DFT results

Eu$_2$PbBi$_2$ in Ibam
functional: PBE+U
net magnetic moment μ: 0.00 μB/atom

PdCrO$_2$ in C2/m
functional: revPBE
net magnetic moment μ: 0.00 μB/atom

NiCr2Se4 in Fd-3m
functional: TPSS
remark: doubtful
net magnetic moment μ: 0.62 μB/atom

MnAl2O4 spinel in Fd-3m, -2.4% biaxial strain in the (001) plane
functional: r2SCAN meta-GGA
net magnetic moment μ: 0.00 μB/atom

MnCo in Pm$\bar{3}$m, ε$_{biax}$ = +1.5% in the (111) plane
functional: GGA-PBEsol
net magnetic moment μ: 2.01 μB/atom

LaBi$_2$FeO$_6$ in R3, P = 5 GPa
functional: LAK
net magnetic moment μ: 0.50 μB/atom

TlKMnF$_4$ in I4mm
functional: PBEsol+U
net magnetic moment μ: 0.71 μB/atom

SrNi$_3$Si$_4$O$_{12}$ in C2
functional: PBE+U
net magnetic moment μ: 0.30 μB/atom

FeCo$_2$Cu in P4/mmm
functional: r2SCAN meta-GGA
net magnetic moment μ: 1.59 μB/atom

Ni$_2$PdSn in Fm$\bar{3}$m, at the lattice parameters of Ni$_2$CuSn
functional: GGA-PBEsol
net magnetic moment μ: 0.00 μB/atom

Fe$_3$Co$_7$ in Amm2, ε$_{biax}$ = -1% in the (001) plane
functional: GGA-PBEsol
net magnetic moment μ: 1.73 μB/atom

NbVS$_4$ in P$\bar{6}$m2
functional: DFT-LDA
net magnetic moment μ: 0.07 μB/atom

Ti$_3$TlNi$_4$O$_{12}$ in R$\bar{3}$
functional: PBE+U
net magnetic moment μ: 0.35 μB/atom

MnFe$_2$ in Fmmm
functional: AM05
net magnetic moment μ: 1.63 μB/atom

Cr$_3$CoS$_4$Br$_4$, ultrathin sheet, uniaxial strain of -1.2% parallel to the shortest primitive vector
functional: GGA-PBEsol
net magnetic moment μ: 0.75 μB/atom

Hf$_3$Mo$_2$CrN$_6$ in P3m1
functional: PW91
remark: not the ground state
net magnetic moment μ: 0.18 μB/atom

CdCuBr$_4$, ultrathin sheet
functional: HSE06 hybrid DFT
net magnetic moment μ: 0.17 μB/atom

L12 Fe$_3$Ge
functional: r2SCAN meta-GGA
net magnetic moment μ: 1.89 μB/atom
expt.: saturation moment per atom = 1.65 μB (cubic)

CoAg$_2$Ni in Pmm2, P = 12 GPa
functional: GGA-PBEsol
net magnetic moment μ: 0.51 μB/atom

TaVSe5 in I4mm
functional: GGA-PBEsol
net magnetic moment μ: 0.08 μB/atom

Sc$_5$FeSb$_3$ in P6$_3$/mcm
functional: DFT-LDA
net magnetic moment μ: 0.10 μB/atom

MnCo3 in Pm-3m
functional: GGA-PBEsol
net magnetic moment μ: 0.33 μB/atom
expt.: Co0.75Mn0.25 (alloy, Fm-3m): saturation moment per atom = 0.5 μB (magnetisation)

Sm$_2$ZnVO$_6$ in P4/mmm
functional: GGA-PBEsol
net magnetic moment μ: 1.10 μB/atom

Mn$_2$Ir$_4$HgGe in R$\bar{3}$m, ε$_{biax}$ = -1.5% in the (0001) plane
functional: DFT-LDA
net magnetic moment μ: 1.01 μB/atom